At the r²SCAN+D3(BJ) level, tetragonal CaGaGePt2 in I4mm, no. 107 shows an average volume per atom of 18 Å³/atom.
According to LDA, cubic CdIrNiZr in F-43m, no. 216 has an average volume per atom of 16 Å³/atom.
According to r²SCAN, Heusler Cu2MnSb (remark: without LO-TO splitting) has a highest Γ-point phonon frequency of 150 cm⁻¹.
According to PET-OMAD-S+D3(BJ) (machine-learned potential), orthorhombic AsAuRb2 in Cmcm, no. 63 has a frequency of the lowest Γ-point optical mode (negative values denote imaginary frequencies) of 49.41 cm⁻¹.
In the lab, CdS (F-43m) shows a volume of 24.81 Å³/atom (diffraction). At the MACE-MPA-0 (machine-learned potential) level, rock-salt CdS shows an average volume per atom of 21 Å³/atom.
At the GGA-PBEsol level, In3GaN2As2 in Cm (+1% biaxial strain in the (010) plane, other dimensions held) (remark: without LO-TO splitting) shows a highest Γ-point phonon frequency of 512 cm⁻¹.
According to GGA-PBEsol, orthorhombic P4SbSc5 in Immm, no. 71 has a ΔEf of -1.4 eV atom⁻¹.
At the PET-MAD-S 1.6 (machine-learned potential) level, orthorhombic As2Ga4NP in Amm2, no. 38 shows a ΔEf of -0.3 eV atom⁻¹.
According to r²SCAN, cubic HfMg6O8 in Fm-3m, no. 225 has a frequency of the lowest Γ-point optical mode (negative values denote imaginary frequencies) of 154.2 cm⁻¹, a mean phonon thermal conductivity κph at a temperature of 300 K of 8.852 W/(m·K) and a mean κ_lat of the monoisotopic crystal at room temperature of 8.953 W/(m·K).
At the r²SCAN+rVV10 level, tetragonal Ir2RuW in I4/mmm, no. 139 shows a ΔEf of -0.2 eV atom⁻¹.
According to GGA-PBEsol, CaZn3O4 in P-43m has a conduction-band effective mass of 0.25 mₑ.
According to mTASK, cubic CaCd3 in Pm-3m, no. 221 (in the CaIn3 lattice) has an average DOS within approximately ±0.2 eV of the Fermi level of 0.454 states/eV per atom and a Fermi velocity averaged over the Fermi surface of 9.857 10⁵ m/s.